Computed values

Q: What does SevenNet-0 (machine-learned potential) give for PtNiCu2 (C2/m)?
A: The shear modulus (Hill average) is 52.29 GPa, the Young's modulus (Hill average) is 143.9 GPa, the Poisson's ratio (Hill average) is 0.376, the longitudinal speed of sound in a polycrystal is 4.601 km/s, the transverse speed of sound in a polycrystal is 2.051 km/s and the elastic Debye temperature is 295.1 K.

Q: What does PET-OMat-S (machine-learned potential) give for TaVC2 (P-6m2)?
A: The shear modulus (Hill average) is 75.89 GPa, the Young's modulus (Hill average) is 205.3 GPa, the elastic constant C11 is 313.5 GPa, the elastic constant C12 is 265.6 GPa, the elastic constant C13 is 87.64 GPa and the elastic constant C33 is 583.1 GPa.

Q: What does PBEsol give for NaC (I41/acd)?
A: The shear modulus (Hill average) is 15.69 GPa, the Young's modulus (Hill average) is 40.27 GPa, the elastic constant C11 is 50.10 GPa, the elastic constant C12 is 26.87 GPa and the elastic constant C13 is 17.10 GPa.

Q: What does PBE+D3(BJ) give for Cd2AsI (P3m1) (remark: doubtful)?
A: The shear modulus (Hill average) is 5.40 GPa, the Young's modulus (Hill average) is 15.19 GPa, the elastic constant C11 is 52.36 GPa, the elastic constant C12 is 40.09 GPa, the elastic constant C13 is 9.67 GPa and the elastic constant C33 is 36.01 GPa.

Q: What does PET-OMAD-S (machine-learned potential) give for WMoO4 (Cmmm)?
A: The shear modulus (Hill average) is 128.0 GPa, the Young's modulus (Hill average) is 332.8 GPa, the Poisson's ratio (Hill average) is 0.300, the longitudinal speed of sound in a polycrystal is 7.162 km/s, the transverse speed of sound in a polycrystal is 3.832 km/s and the elastic Debye temperature is 574.5 K.

Task: estimate the PET-OMAD-S (machine-learned potential) result for TiWO5 (Pmn21).
Answer: shear modulus (Hill average) 51.17 GPa, Young's modulus (Hill average) 137.7 GPa, Poisson's ratio (Hill average) 0.345, longitudinal speed of sound in a polycrystal 6.190 km/s, transverse speed of sound in a polycrystal 3.008 km/s and elastic Debye temperature 427.1 K

Q: What does PBEsol give for CdZnS2 (P3m1) (at the lattice parameters of CdZnSe2)?
A: The shear modulus (Hill average) is 22.83 GPa, the Young's modulus (Hill average) is 55.83 GPa, the elastic constant C11 is 63.07 GPa, the elastic constant C12 is 20.38 GPa and the elastic constant C13 is 14.01 GPa.

Q: What does SevenNet-l3i5 (machine-learned potential) give for IrCuAl2 (Cmmm)?
A: The shear modulus (Hill average) is 53.19 GPa, the Young's modulus (Hill average) is 141.3 GPa, the Poisson's ratio (Hill average) is 0.328, the longitudinal speed of sound in a polycrystal is 5.141 km/s, the transverse speed of sound in a polycrystal is 2.601 km/s and the elastic Debye temperature is 342.0 K.

Task: estimate the MACE-MPA-0 (machine-learned potential) result for Sb4P3Cl3 (Cm).
Answer: shear modulus (Hill average) 4.12 GPa and Young's modulus (Hill average) 10.75 GPa

Task: estimate the SevenNet-0 (machine-learned potential) result for Cd2SSe (P-4m2).
Answer: shear modulus (Hill average) 13.99 GPa, Young's modulus (Hill average) 38.22 GPa, elastic constant C11 69.63 GPa, elastic constant C12 30.33 GPa, elastic constant C13 42.12 GPa and elastic constant C33 58.08 GPa

In experiments on RbCl (Fm-3m), the shear modulus is 7.8 GPa and the Young's modulus is 19 GPa (polycrystal, 298 K).
Q: What does MACE-MPA-0+D3(BJ) (machine-learned potential) give for RbCl (P63/mmc)?
A: The shear modulus (Hill average) is 3.65 GPa and the Young's modulus (Hill average) is 9.94 GPa.

Task: estimate the EAM (force field) result for Fe2Co2PtNi (P4mm).
Answer: shear modulus (Hill average) 67.98 GPa, Young's modulus (Hill average) 183.6 GPa, elastic constant C11 237.0 GPa, elastic constant C12 192.6 GPa, elastic constant C13 182.7 GPa and elastic constant C33 246.0 GPa

Q: What does PET-MAD-S 1.6 (machine-learned potential) give for SiGe (P63/mmc)?
A: The shear modulus (Hill average) is 32.68 GPa, the Young's modulus (Hill average) is 86.80 GPa, the energy relative to the P3m1 structure is 485.0 meV/atom, the Poisson's ratio (Hill average) is 0.328, the longitudinal speed of sound in a polycrystal is 5.205 km/s and the transverse speed of sound in a polycrystal is 2.633 km/s.

Task: estimate the EAM (force field) result for TiWCo4 (F-43m).
Answer: shear modulus (Hill average) 75.80 GPa, Young's modulus (Hill average) 201.2 GPa, elastic constant C11 273.3 GPa, elastic constant C12 154.1 GPa and elastic constant C44 89.05 GPa

In the lab, Mg3Sb2 (P-3m1) shows a shear modulus of 15.7 GPa (resonant ultrasound spectroscopy) and a Young's modulus of 41 GPa (approximate value).
Task: estimate the SevenNet-l3i5+D3(BJ) (machine-learned potential) result for trigonal Mg3Sb2.
Answer: shear modulus (Hill average) 14.49 GPa, Young's modulus (Hill average) 39.45 GPa, elastic constant C11 65.47 GPa, elastic constant C12 43.82 GPa, elastic constant C13 31.51 GPa and elastic constant C33 80.96 GPa

Q: What does SevenNet-l3i5 (machine-learned potential) give for SrHg (Pm-3m)?
A: The shear modulus (Hill average) is 15.26 GPa, the Young's modulus (Hill average) is 38.88 GPa, the elastic constant C11 is 47.97 GPa, the elastic constant C12 is 19.05 GPa, the elastic constant C44 is 15.81 GPa and the Poisson's ratio (Hill average) is 0.274.